DFT results

crystal & space group & method & remark & result & experimental value \\
\hline
Hg$_2$Ag$_3$Zr$_3$ & #25 & GGA-PBEsol & - & maximum distance from Ag to its first-shell neighbors 3.106 angstrom & - \\
ordered RuGe$_{0.5}$Si$_{0.5}$ & #26 & GGA-PBEsol & - & theoretical bandgap energy 0.0 eV & RuGe0.5Si0.5 (alloy, P213): band gap 0.2 eV (electrical transport) \\
wurtzite ZnS & #186 & GGA-PBEsol & - & theoretical bandgap energy 2.2 eV & band gap 3.91 eV (2H, 2 K, gap at Gamma) \\
H$_4$CuO$_2$Cl$_2$ & #12 & SevenNet-l3i5 (machine-learned potential) & not the ground state; doubtful: it relaxed to a cell whose proportions differ from the given one's by over 8% & atomic volume 15 Å³/atom & H4CuO2Cl2 (Pmna): volume 12.30 Å³/atom (100 K, diffraction) \\